Computed values

monoclinic InSe (C2/m) | PBE+D3(BJ) | unit-cell parameter a: 11.89 Å | lattice parameter b: 4.140 Å | cell parameter along the c axis: 4.502 Å | calculated density: 6.212 g cm⁻³ | average nearest-neighbor distance ⟨d_NN⟩: 2.689 Å | conventional unit cell angle β: 110.8 degrees; vs experiment: InSe (rhombohedral, R3m): density = 5.59 g/cm³
PbSi4C3Ge2 (R3m), at 8 GPa | PET-OMat-S (machine-learned potential) | volume: 15.1 Å³/atom
ScGaAl2N4 (No. 6) | HSEsol | calculated bandgap: 4.48 eV
MoSnSi (P3212), -3% biaxial strain in the (0001) plane, other dimensions held | PBEsol | strain-induced change in total energy: 38.78 meV atom⁻¹ | average in-plane normal stress (+ tensile, − compressive): -13.93 GPa
Co3NiAl4 (No. 146) | EAM (force field) | frequency of the lowest Γ-point optical mode (negative values denote imaginary frequencies): 54.08 cm⁻¹
WMo7Ir5Pt3 (No. 6), +1% uniaxial strain along [001] | PBE | DOS near E_F (about ±0.4 eV): 0.599 states/eV per atom
HfSi5C4Ge2 (Pmm2) | PBEsol (remark: doubtful: it includes the strain energy of another functional's geometry) | enthalpy of formation: 0.14 eV/atom
BC8 Si | PET-OMAD-S (machine-learned potential) | volume: 18.0 Å³/atom; vs experiment: volume = 18.26 Å³/atom (diffraction)
AgTlSe (Pnma), on the lattice of AgTlTe | PBEsol | modulus of rigidity (Hill average): 13.17 GPa | Hill Young's modulus E_H: 34.11 GPa | polycrystalline Poisson's ratio ν (Hill average): 0.295 | polycrystalline P-wave velocity: 2.368 km s⁻¹ | transverse sound velocity v_t of the polycrystalline aggregate: 1.277 km s⁻¹ | Debye characteristic temperature from elastic data: 141.8 K
Tl2NiSnTe4 (I-42m) | PBEsol | volume: 28.1 Å³/atom
CuGaS2 (P4/mmm), +3% uniaxial strain along [001], other dimensions held | CHGNet 0.3.0 (machine-learned potential) (remark: without LO-TO splitting) | highest phonon wavenumber at q = 0 (without LO–TO splitting): 107 cm⁻¹; vs experiment: unstrained CuGaS2 (chalcopyrite, I-42d): highest zone-centre phonon = 372 cm⁻¹ (Raman spectroscopy)
wurtzite CdO, +1% biaxial strain in the (0001) plane | PBE0 | calculated bandgap: 1.80 eV; vs experiment: unstrained CdO (Fm-3m): optical gap = 2.3 eV